the Bethe-Salpeter equation (on r²SCAN's bands) run on KNaHg2F6 in R3 finished: S1 exciton binding energy (BSE) = 0.890 eV, exciton singlet–triplet splitting = 226.1 meV
DFT-HSE06 run on CsKSnClF3 in P2_1/m finished: theoretical smallest valence-to-conduction band separation at the same k-point = 4.77 eV
PBEsol, for the best-conducting or the mean polarisation run on SrHgTl2 in P4/mmm, wavelength: 532, thickness: 10 finished: lowest plasmon energy for the electric field along the most conductive direction or averaged over directions = 9.54 eV
DD-r²SCANH with spin-orbit coupling run on LaRhS3 in Cmcm finished: lowest direct band-to-band transition energy minus band gap in DD-r2SCANH = 0.00 eV
DFT-PBEsol run on Li2RhGa in F-43m finished: ρ(300 K) = 7.9 micro-ohm cm
r²SCAN+rVV10 run on CsGaSbBr7 in P2_1/m finished: ΔHf = -1.11 eV per atom
a calculation of effective masses (r²SCAN on HSE06's structure, without spin-orbit coupling) run on LuCu2Se2I in R-3m finished: lowest hole effective mass in any crystal direction = 0.578 m0, mh* along the heaviest direction = 0.865 m0, energy separation between the highest and second-highest valence bands at the VBM k-point = 0.00 eV
DFT-r2SCAN run on Y3P2Se in Immm finished: ΔHf = -2.01 eV per atom
DFT-r2SCAN run on aluminium antimonide in F-43m (remark: without LO-TO splitting) finished: highest optical phonon frequency at Γ = 314 cm-1; vs measured: highest zone-centre phonon 319 cm⁻¹ (infrared reststrahlen reflectivity)
DD-r²SCANH run on antifluorite K2O in Fm-3m finished: lowest direct band-to-band transition energy minus band gap in DD-r2SCANH = 0.49 eV
G0W0@r²SCAN run on Hg2SO4 in P2/c, start: r²SCAN finished: minimum direct gap from r²SCAN-based G₀W₀ = 4.91 eV, difference between the direct and fundamental band gaps (G0W0 from r2SCAN) = 0.97 eV
DFT-r2SCAN run on CaIrSi3 in I4mm finished: cell volume per atom = 17.3 Å^3/atom